Computed values

r²SCAN gives rhombohedral LaAlO3 (R-3c, rhombohedral) (pressure: 6 GPa) a volume of 10.6 Å³/atom. Experiment gives LaAlO3 (R-3c) at ambient pressure a volume of 11.05 Å³/atom (diffraction).

r²SCAN predicts that MoRuRhAl (P4mm) has a volume of 13.9 Å³/atom.

PBE predicts that gamma′-TaCo3 has a volume of 12.1 Å³/atom. Experiment gives it a volume of 12.36 Å³/atom (diffraction).

revTPSS predicts that purple gold (AuAl2) has a volume of 18.0 Å³/atom. As measured, AuAl2 (Fm-3m) has a volume of 18.00 Å³/atom (diffraction).

PET-OMAD-S (machine-learned potential) predicts that tetragonal WVC (tungsten vanadium carbide) (I-4m2, tetragonal) has a volume of 11.6 Å³/atom.

PBEsol predicts that rhombohedral Ni3Pb2O2 (nickel lead oxide) (R-3m, rhombohedral) has a volume of 15.7 Å³/atom.

PET-MAD-S 1.6 (machine-learned potential) predicts that PtRh (P-3m1) has a volume of 14.7 Å³/atom.

r²SCAN gives cristobalite-type BPO4 (under biaxial strain of +1.5% in the (110) plane) a volume of 10.8 Å³/atom. In the lab, unstrained BPO4 (I-4) shows a volume of 10.38 Å³/atom (diffraction).

MACE-MPA-0 (machine-learned potential) gives rock-salt BaTe a volume of 44.4 Å³/atom. Experiment gives it a volume of 42.62 Å³/atom (diffraction).

LDA predicts that tetragonal intermetallic ZrCu (P4/nmm, tetragonal) has a volume of 16.4 Å³/atom.

MS2 gives cubic WSi (tungsten silicide) (Pm-3m, cubic) a volume of 13.8 Å³/atom.

r²SCAN predicts that rhombohedral LiNO3 (R-3c, rhombohedral) has a volume of 9.3 Å³/atom.

rSCAN gives tetragonal TiSiC2 (P-4m2, tetragonal) (under biaxial strain of +1% in the (110) plane) a volume of 11.8 Å³/atom.

PET-MAD-S 1.6+D3(BJ) (machine-learned potential) predicts that zinc-blende BP (uniaxial [001] strain of +2.4%) has a volume of 11.7 Å³/atom. Measurements on unstrained BP (F-43m) find a volume of 11.68 Å³/atom (diffraction).

PBE predicts that hexagonal NbB2 has a volume of 9.3 Å³/atom.

PBEsol gives MgHgSe2 (P3m1) a volume of 27.6 Å³/atom.

SevenNet-0 (machine-learned potential) gives rock-salt HfN (pressure: 1.5 GPa) a volume of 11.6 Å³/atom. Measurements on HfN (Fm-3m) at ambient pressure find a volume of 11.53 Å³/atom (diffraction).

MACE-MPA-0 (machine-learned potential) gives cubic intermetallic NaAg2 (Fd-3m, cubic) (under biaxial strain of +1% in the (001) plane) a volume of 22.2 Å³/atom. In experiments on unstrained NaAg2 (Fd-3m), the volume is 20.72 Å³/atom (diffraction).

LDA predicts that trigonal ordered Cd0.5Hg0.5S (P3m1, trigonal) has a volume of 24.2 Å³/atom.

MACE-MPA-0 (machine-learned potential) gives alpha-GeTe (R3m, rhombohedral) (under biaxial strain of -2% in the (0001) plane) a volume of 28.3 Å³/atom. In experiments on unstrained GeTe (Fm-3m), the volume is 26.81 Å³/atom (diffraction).

BLYP predicts that c-BN (under biaxial strain of +2% in the (001) plane) has a volume of 6.3 Å³/atom. As measured, unstrained BN (F-43m) has a volume of 5.91 Å³/atom (diffraction).

PBEsol gives K2ClF (P4/mmm) a volume of 25.4 Å³/atom.

AM05 gives TiNiGe half-Heusler (pressure: 3 GPa) a volume of 14.3 Å³/atom.

PET-OMAD-S (machine-learned potential) gives cubic Zn4Se3O (P-43m, cubic) a volume of 19.3 Å³/atom.